Simulation summary

## CdPb3Te4 in Pm-3m, (001)-plane biaxial strain: +2.4%
DFT-r2SCAN results
computed band gap: 0.00 eV

## MoO3 (molybdenum trioxide), two-dimensional structure, in-plane strain: +1.2%, biaxial
HSE06@PBE results
computed band gap: 3.45 eV

## NaLi3H8N4 in C2, at p = 1.5 GPa
DFT-PBE results
computed band gap: 2.95 eV

## AgCrSe2 (silver chromium diselenide) in R3m, (0001)-plane biaxial strain: +0.5%
PBE+U results
remark: doubtful: the gap is so narrow that the bands may be crossed or inverted
computed band gap: 0.04 eV
lab value: unstrained AgCrSe2 (ordered layered phase, R3m): band gap = 0.5 eV (single crystal, optical conductivity from reflectivity)

## GeO (germanium monoxide) in Pmn2_1
DFT (LDA) results
computed band gap: 0.73 eV

## TiO2 (titanium dioxide) in Fd-3m
HSEsol results
computed band gap: 4.85 eV
lab value: TiO2 (phase not stated): band gap = 3.0 eV (298 K)

## 3R-WS2 in R3m
HSE06@PBE results
computed band gap: 1.35 eV
lab value: optical gap = 2.07 eV (3R)

## PbSi4C5 in R3m, (0001)-plane biaxial strain: -2.4%
DFT-HSE06 results
computed band gap: 0.94 eV

## HfTiNb2C2N2 in P3m1, +2% uniaxial strain along [11-20], other dimensions held
DFT (LDA) results
computed band gap: 0.00 eV

## Al3PAs2 in Cm
DFT-PBEsol results
computed band gap: 1.29 eV

## LiSi2N3 in Cmc2_1, under +2.25% shear between [100] and [001]
GLLB-SC results
computed band gap: 8.05 eV
lab value: unstrained LiSi2N3 (Cmc21): band gap = 6.4 eV (powder)

## tetragonal barium peroxide in I4/mmm, (110)-plane biaxial strain: +2%
HSE06@PBE results
computed band gap: 3.99 eV

## HfZr2TiS8 in P-4m2
PBE0 results
computed band gap: 1.88 eV

## Ru2Ga3 in P6_3/mmc
DFT-PBEsol results
computed band gap: 0.00 eV

## GaAlAsSb in Pmm2
DFT-PBEsol results
computed band gap: 0.16 eV

## ordered Hg0.5Mg0.5S in P4/mmm
DFT-PBEsol results
computed band gap: 0.00 eV

## CdHgSe2 in P-4m2
WC results
computed band gap: 0.00 eV

## GeSb2Te4 (GST124), two-dimensional structure
DFT-HSE06 results
remark: doubtful: the step to a band edge, which was taken from another method's bands, may not hold here
computed band gap: 0.63 eV

## ordered W0.5Mo0.5Te2 in P-6m2
GW (G0W0 from PBE) results
computed band gap: 1.06 eV

## NaSnN in P6_3mc, -3% strain applied along the [0001] axis
DFT-PBEsol results
computed band gap: 1.09 eV

## NaBiTeSe in P3m1, P3m1 order with 33% unlike pairs
DFT (LDA) results
computed band gap: 0.75 eV

## Zr2CN in R-3m, (0001) plane strained biaxially by +1.5%, remaining dimensions unchanged
DFT-PBE results
computed band gap: 0.00 eV

## rock-salt CsBr in Fm-3m
DFT-PBEsol results
computed band gap: 4.16 eV
lab value: CsBr (Pm-3m): band gap = 7.18 eV

## Zr3P2S3 in P-62m, -1.5% strain applied along the [0001] axis
DFT-PBEsol results
computed band gap: 0.00 eV